Calculated properties

rock salt TiN (Fm-3m, no. 225); rSCAN (remark: without LO-TO splitting); highest optical phonon frequency at Γ 536 1/cm
AlAgAu2Li4 (R-3m, no. 166); MACE-MPA-0 (machine-learned potential) (remark: without LO-TO splitting); highest optical phonon frequency at Γ 400 1/cm
Li5NCl2 (R-3m, no. 166), under 12 GPa; GGA-PBEsol (remark: without LO-TO splitting); highest optical phonon frequency at Γ 792 1/cm
AgNiCu2 (Cm); SevenNet-0 (machine-learned potential) (remark: without LO-TO splitting); highest optical phonon frequency at Γ 241 1/cm
LiNbO3 (P4mm), +1.12% shear strain between [001] and [110]; MACE-MPA-0 (machine-learned potential) (remark: without LO-TO splitting); highest optical phonon frequency at Γ 738 1/cm [experiment: unstrained LiNbO3 (R-3): highest zone-centre phonon = 738 cm⁻¹ (powder, Raman scattering)]
NiAl2 (Immm), -2.4% biaxial strain in the (001) plane; r²SCAN (remark: without LO-TO splitting); highest optical phonon frequency at Γ 440 1/cm
wurtzite CdTe; SevenNet-0 (machine-learned potential) (remark: without LO-TO splitting); highest optical phonon frequency at Γ 128 1/cm [experiment: CdTe (F-43m): highest zone-centre phonon = 141 cm⁻¹ (Raman scattering)]
SiSn (F-43m); RPBE (remark: without LO-TO splitting); highest optical phonon frequency at Γ 329 1/cm
rhombohedral Sb (R-3m), at 2 GPa; MACE-MPA-0 (machine-learned potential) (remark: without LO-TO splitting); highest optical phonon frequency at Γ 155 1/cm [experiment: Sb (R-3m): highest zone-centre phonon = 150 cm⁻¹ (at room temperature, by Raman spectroscopy, on crystalline antimony of 99.999% purity)]
PbKAs (P6_3/mmc, no. 194); MACE-MPA-0 (machine-learned potential) (remark: without LO-TO splitting); highest optical phonon frequency at Γ 111 1/cm
Cd3Mg4O7 (R-3m, no. 166); SevenNet-l3i5 (machine-learned potential) (remark: without LO-TO splitting); highest optical phonon frequency at Γ 577 1/cm
ordered In0.5Al0.5Sb (P-4m2, no. 115), -1% [100] uniaxial strain; PBE+D3(BJ) (remark: without LO-TO splitting); highest optical phonon frequency at Γ 315 1/cm
ordered CuTe0.5Se0.5 (P-6m2, no. 187), ε_biax = -3% in the (0001) plane; GGA-PBE (remark: without LO-TO splitting); highest optical phonon frequency at Γ 153 1/cm
ScSbSe2Te (R3m); PBE+D3(BJ) (remark: without LO-TO splitting); highest optical phonon frequency at Γ 257 1/cm
KCdSb (P4/nmm), -0.75% uniaxial strain along [110]; SevenNet-0+D3(BJ) (machine-learned potential) (remark: without LO-TO splitting); highest optical phonon frequency at Γ 131 1/cm
cubic K2SnBr6 (Fm-3m), -1.5% biaxial strain in the (110) plane, other dimensions held; PET-MAD-S 1.6 (machine-learned potential) (remark: without LO-TO splitting); highest optical phonon frequency at Γ 221 1/cm
WZn2GeO6 (R3, no. 146); PET-OMAD-S (machine-learned potential) (remark: without LO-TO splitting); highest optical phonon frequency at Γ 846 1/cm
ordered InSb0.25As0.5P0.25 (P-42m, no. 111); GGA-PBE (remark: without LO-TO splitting); highest optical phonon frequency at Γ 268 1/cm
Ru3VTa2Si3 (Amm2, no. 38); SevenNet-0 (machine-learned potential) (remark: without LO-TO splitting); highest optical phonon frequency at Γ 435 1/cm
ReSSe (P-6m2, no. 187); PBE+D3(BJ) (remark: without LO-TO splitting); highest optical phonon frequency at Γ 343 1/cm
ordered In0.5Ga0.5S (P-6m2, no. 187), at the lattice parameters of InGaSe2; LDA (remark: without LO-TO splitting); highest optical phonon frequency at Γ 308 1/cm
GeSi2 (C2/m, no. 12); GGA-PBEsol (remark: without LO-TO splitting); highest optical phonon frequency at Γ 500 1/cm
SnO2 (Fddd, no. 70); GGA-PBEsol (remark: without LO-TO splitting); highest optical phonon frequency at Γ 937 1/cm [experiment: SnO2 (rutile, P42/mnm): highest zone-centre phonon = 776 cm⁻¹ (B2g Raman)]
ordered Ge0.125Si0.875 (P-43m, no. 215), -1% [111] uniaxial strain; GGA-PBE (remark: without LO-TO splitting); highest optical phonon frequency at Γ 497 1/cm